First-principles data

crystal	space group	case	measured	theory	remark	result
K2HfHF5	Amm2	-	-	rSCAN	-	median energy of the optical transitions 12.02 eV
CdRh6Ir	No. 123	-	-	PBEsol	-	shear modulus (Hill average) 132.9 GPa; Young's modulus (Hill average) 340.6 GPa; elastic constant C11 407.2 GPa; elastic constant C12 194.3 GPa; elastic constant C13 189.3 GPa; elastic constant C33 374.1 GPa
2H beta-gallium monoselenide	-	-	volume = 24.13 Å³/atom (diffraction)	MACE-MPA-0+D3(BJ) (machine-learned potential)	-	volume 24.8 Å³ per atom
MgMn2SnO6	R3	-	-	HSE06	-	calculated band gap 0.99 eV
Zn2Pd2Co2ZrHf	No. 115	-	-	r2SCAN	-	density of states within about 0.2 eV of the Fermi level 0.588 states/eV per atom
Pd3Au2Ga2	C2/m	-	-	r2SCAN	-	volume 16.1 Å³ per atom
Au2Li7	No. 162	-	-	rMS-RPBEl	-	density of states within about 0.2 eV of the Fermi level 0.323 states/eV per atom
CsBrF6 (cesium hexafluorobromate(V))	No. 166	-	-	LDA	-	elastic constant C33 36.69 GPa; elastic constant C44 11.66 GPa; Poisson's ratio (Hill average) 0.351; longitudinal speed of sound in a polycrystal 3.078 km/s; transverse speed of sound in a polycrystal 1.474 km/s; elastic Debye temperature 195.7 K
CuInS2	No. 166	-	CuInS2 (I-42d): volume = 21.04 Å³/atom (diffraction)	r2SCAN	-	volume 22.8 Å³ per atom
Ni2MgO3	No. 65	-	-	PBEsol	-	lowest optical phonon at the zone centre (negative if imaginary) -227.7 cm⁻¹
LiNa2AsSe4	No. 82	-	-	DD-r²SCANH	-	calculated smallest direct gap 2.430 eV; median energy of the optical transitions 6.780 eV
Pd3Cu5Ru	No. 44	-	-	LDA	-	density of states within about 0.2 eV of the Fermi level 0.959 states/eV per atom; spin polarisation near the Fermi level -16.79 %; largest spin moment on one atom 0.587 μB
AlIn2F6	No. 12	-	-	r2SCAN	-	formation energy -2.97 eV per atom
Zn4CdSe5	No. 139	-	Cd0.2Zn0.8Se (alloy, zincblende, F-43m): band gap = 2.37 eV (film, 300 K, spectroscopic ellipsometry)	HSE06	-	calculated band gap 0.00 eV
Os3W	No. 59	-	-	r2SCAN	-	density 21.66 g/cm³; mean distance to the nearest neighbour 2.700 Å; lattice constant a 4.378 Å; lattice constant b 5.516 Å; lattice constant c 4.790 Å; mean distance from the W site to its 12 nearest neighbours 2.737 Å
C2H6N10S2	P-1	at 4.5 GPa	-	r²SCAN+D3(BJ)	without LO-TO splitting	highest zone-center phonon frequency 3204 cm⁻¹
SiO2 (silicon(IV) oxide)	No. 182	-1.6% uniaxial strain along [0001]	-	PET-OMat-S (machine-learned potential)	-	energy relative to the unstrained cell 2.695 meV/atom; uniaxial stress, positive in tension -3.346 GPa
NbHf2Se6	No. 12	on the lattice of Hf2VSe6	-	rev-vdW-DF2	-	mean distance to the nearest neighbour 2.635 Å; mean distance from the Nb site to its 6 nearest neighbours 2.622 Å
Mo2Re2TaTi	No. 44	at 5 GPa	-	r2SCAN	-	density of states within about 0.2 eV of the Fermi level 1.017 states/eV per atom
Cu2AgNi3	No. 156	-	-	PBEsol	-	net magnetic moment 0.19 μB per atom
NiBi2O6	Pnnm	-	-	AM05	doubtful: it includes the strain energy of another functional's geometry	formation energy -0.85 eV per atom
CrCu2Na2Te4	No. 12	-	-	PET-OMat-S (machine-learned potential)	without LO-TO splitting	highest zone-center phonon frequency 210 cm⁻¹
Ta2Ru2C3	No. 12	-	-	MACE-MPA-0 (machine-learned potential)	-	volume 11.6 Å³ per atom
Sr3BaO8	No. 25	+3.38% shear strain between [001] and [100]	-	HSE06	-	reflectance at 589 nm 6.038 %; refractive index at 589 nm 1.652; extinction coefficient at 589 nm 0.000; refractive index at 193 nm 1.808; extinction coefficient at 193 nm 0.166
AuSrP	No. 119	-	-	PBEsol	-	density of states within about 0.2 eV of the Fermi level 0.196 states/eV per atom; shear modulus (Hill average) 34.75 GPa; Young's modulus (Hill average) 90.29 GPa; elastic constant C11 123.8 GPa; elastic constant C12 40.68 GPa; elastic constant C13 48.69 GPa
HfMnRhFe	F-43m	-	-	r2SCAN	-	density of states within about 0.2 eV of the Fermi level 0.985 states/eV per atom; mean Fermi velocity 2.351 10⁵ m/s; spin polarisation near the Fermi level -68.49 %; largest spin moment on one atom 3.680 μB
Fe3Sn2	R-3m	at 6 GPa	-	PBEsol	-	change in volume -4.728 %
Sn2BO3Br	No. 150	-	-	MACE-MPA-0 (machine-learned potential)	-	lowest optical phonon at the zone centre (negative if imaginary) 53.20 cm⁻¹
α-stannous sulfide	-	+0.8% biaxial strain in the (001) plane	SnS (Pnma): a = 11.19, b = 3.98, c = 4.33 Å (295 K, synchrotron powder XRD, on the paper's own axes); unstrained SnS (herzenbergite, Pnma): density = 5.22 g/cm³	r2SCAN	-	lattice constant a 11.48 Å; lattice constant b 3.990 Å; lattice constant c 4.490 Å; density 4.870 g/cm³; mean distance to the nearest neighbour 2.628 Å; shortest distance from Sn to its first shell of neighbours 2.628 Å
NiVSi	No. 194	-	-	HSE06	-	lowest optical phonon at the zone centre (negative if imaginary) -49.00 cm⁻¹
ZrCdN2	No. 156	-	-	r2SCAN	-	hole mass (harmonic mean over directions) 0.453 m_e; shear modulus (Hill average) 60.09 GPa; Young's modulus (Hill average) 161.7 GPa; elastic constant C11 315.0 GPa; elastic constant C12 117.6 GPa
CoKCs2F6	No. 225	-	-	PBEsol+DMFT	-	largest lasting moment of a d shell in the paramagnet 3.819 μB; largest instantaneous moment of a d shell 3.840 μB